DFT (PBEsol) run on O4 Sb1 Sc1 [P21/c] (remark: without LO-TO splitting) finished: highest zone-center phonon = 755 cm⁻¹
DFT (PBEsol) run on ordered Zr0.75Ti0.25Se2 [Cm] finished: mean distance from Zr to its 7 nearest neighbours = 2.738 Å, mean distance from Ti to its 7 nearest neighbours = 2.659 Å
N12-SX run on Br6 Mg1 Rb1 Sc1 [P312] finished: calculated smallest direct gap = 4.711 eV
r2SCAN meta-GGA run on Ag1 S2 Y1 [P-3m1], lattice fixed to that of YAgSe2 finished: lowest optical phonon at the zone centre (negative if imaginary) = -50.48 cm⁻¹, mean electronic relative permittivity = 6.614, long-wavelength refractive index (mean over directions) = 2.572, birefringence (extraordinary less ordinary index) = -0.039
r2SCAN meta-GGA run on NbPd6Zn [P4/mmm] finished: resistivity from phonons at 300 K (in the basal plane) = 14.67 μΩ cm, resistivity from phonons at 300 K (along c) = 35.94 μΩ cm, electron-phonon coupling constant λ = 0.200, electrons' mean free path at 300 K = 15.89 nm
DFT (PBEsol) run on Nb1 Ni1 Sn1 [P63/mmc] (remark: without LO-TO splitting) finished: highest zone-center phonon = 248 cm⁻¹
PET-OMAD-S (machine-learned potential) run on O8 Pb1 Si1 Sn2 [C2/m] finished: bulk modulus = 182 GPa
HSE06 hybrid DFT run on Co1 Fe1 Ga1 Rh1 [Pmmm] finished: density of states within about 0.4 eV of the Fermi level = 0.186 states/eV per atom, spin polarisation near the Fermi level = 39.71 %, highest zone-centre vibration of the computed cell = 286.7 cm⁻¹, largest spin moment on one atom = 3.481 μB, energy of mixing from Co2FeGa and Rh2FeGa in the P4/mmm structure = -38.04 meV/atom
HSE06 hybrid DFT run on P1 Sb1 Si1 Zn1 [Cc], -0.75% isotropic strain within the (001) plane finished: calculated smallest direct gap = 1.538 eV
HSE06 hybrid DFT run on Sr2BiSbO6 [R-3] finished: density = 6.784 g/cm³, mean distance to the nearest neighbour = 2.127 Å, lattice constant a = 5.988 Å, lattice constant c = 14.24 Å, mean distance from the Sr site to its 3 nearest neighbours = 2.497 Å
r2SCAN meta-GGA run on In2Ga3P3As2 [R3m] finished: calculated smallest direct gap = 0.588 eV
HSE06 hybrid DFT run on Br6 In2 K1 La1 [R3] finished: calculated smallest direct gap = 4.262 eV, hole mass (harmonic mean over directions) = 1.443 m_e, shear modulus (Hill average) = 3.12 GPa, Young's modulus (Hill average) = 8.54 GPa, elastic constant C11 = 17.30 GPa, elastic constant C12 = 12.44 GPa
r2SCAN+SOC run on In4 Lu3 Sc1 [I4/mmm] finished: density of states within about 0.4 eV of the Fermi level = 0.694 states/eV per atom, energy of mixing from ScIn and LuIn in the P4/mmm structure = 5.309 meV/atom
M05-2X run on trigonal Li2ZrF6 finished: calculated band gap = 13.18 eV
r2SCAN meta-GGA run on As3 Ga3 In1 N1 [Pm] finished: lowest optical phonon at the zone centre (negative if imaginary) = 59.32 cm⁻¹
GFN1-xTB (tight binding) run on Si5 Sn1 [I-4m2] finished: lowest optical phonon at the zone centre (negative if imaginary) = 67.62 cm⁻¹
r2SCAN meta-GGA run on Rb2TlKH4 [Cmmm] (remark: without LO-TO splitting) finished: highest zone-center phonon = 810 cm⁻¹
DFT (PBEsol) run on Au2 Na2 Te4 Th1 [C2/m] (remark: doubtful) finished: density = 7.406 g/cm³, lattice constant a = 17.01 Å, β of the conventional cell = 92.27 °, mean distance from the Na site to its 10 nearest neighbours = 3.397 Å
DFT-LDA run on F4 Li1 Y1 [P4/mmm] (remark: without LO-TO splitting) finished: highest zone-center phonon = 449 cm⁻¹; vs measured: F4 Li1 Y1 (I41/a): highest zone-centre phonon 447 cm⁻¹ (Raman)
r2SCAN meta-GGA run on scheelite-type LuVO4 [I41/a], at 10 GPa (remark: without LO-TO splitting) finished: highest zone-center phonon = 873 cm⁻¹; vs measured: LuVO4 (I41/a) at ambient pressure: highest zone-centre phonon 830 cm⁻¹ (Raman)
r2SCAN meta-GGA run on Sc2Mn2Ni3Rh [Fmmm] finished: density of states within about 0.2 eV of the Fermi level = 0.406 states/eV per atom, spin polarisation near the Fermi level = -24.15 %, largest spin moment on one atom = 3.966 μB
GFN1-xTB (tight binding) run on ZrMoS4 [Pm] (remark: doubtful: it relaxed to a cell whose proportions differ from the given one's by over 8%) finished: volume = 19.4 Å³ per atom
DFT (PBEsol) run on ordered PbS0.2Te0.8 [C2/m] (remark: doubtful) finished: mean electronic relative permittivity = 27.90, mean lattice thermal conductivity at 300 K = 1.117 W/(m K), mean lattice thermal conductivity at 300 K with a single isotope of each element = 1.119 W/(m K), long-wavelength refractive index (mean over directions) = 5.282
r2SCAN meta-GGA run on Cu1 Mo1 Ni1 Ti3 [I4/mmm], +2% equibiaxial strain in (110), other strain components zero (remark: without LO-TO splitting) finished: highest zone-center phonon = 272 cm⁻¹